Computed values

[TPSS] rutile germanium dioxide: calculated Eg = 2.02 eV [expt.: band gap = 4.68 eV (rutile)]
[vdW-DF-cx] CsGaS2-mC16 (C2/c), (001) surface, 11.0 Å film: calculated Eg = 2.56 eV
[WC] sodium zinc telluride (Na₂Zn₃Te₄) (#215): calculated Eg = 0.91 eV
[r²SCAN] BAlN2 (Pmn21), (010) surface, 5.0 Å film: calculated Eg = 0.00 eV
[GGA-PBE] monoclinic ZrO2 (P21/c): calculated Eg = 3.65 eV [expt.: band gap = 5.5 eV]
[GGA-PBE] VTaNbC3 (Imm2), (010) surface, 6.6 Å film: calculated Eg = 0.00 eV
[r²SCAN] Li₂IrGa intermetallic (#216), (110) facet, film thickness 8.4 Å: calculated Eg = 0.00 eV
[GGA-PBEsol] indium gallium aluminum phosphide (InGaAlP₃) (#20), (110) facet, film thickness 5.3 Å: calculated Eg = 1.04 eV
[GFN1-xTB (tight binding)] copper silver bromide (Cu₃AgBr₄) (#215): calculated Eg = 2.10 eV
[GGA-PBE] cadmium zinc selenide (CdZnSe₂) (#156), (11-20) facet, film thickness 6.3 Å: calculated Eg = 1.89 eV [expt.: bulk CdZnSe2 (alloy, F-43m): band gap = 2.1 eV (experimental value quoted from Adachi's 2009 compilation)]
[DFT-LDA] Z-phase NbCrN, (100) facet, film thickness 6.0 Å: calculated Eg = 0.00 eV
[GGA-PBEsol] Ti₂AgZn intermetallic (#123): calculated Eg = 0.00 eV
[HSE] CdCl₂ (cadmium chloride) (#166), nanosheet, thickness 1 layer: calculated Eg = 5.16 eV [expt.: bulk CdCl2 (R-3m): band gap = 6.4 eV (single crystal, near-normal-incidence reflectance)]
[revPBE] tungsten molybdenum oxide (WMoO₆) (#103): calculated Eg = 0.81 eV
[r²SCAN] Ga₃PAsSb (#156), (11-20) facet, film thickness 8.0 Å: calculated Eg = 1.10 eV
[HSE] TiPI (#156), nanosheet, thickness 1 layer: calculated Eg = 1.48 eV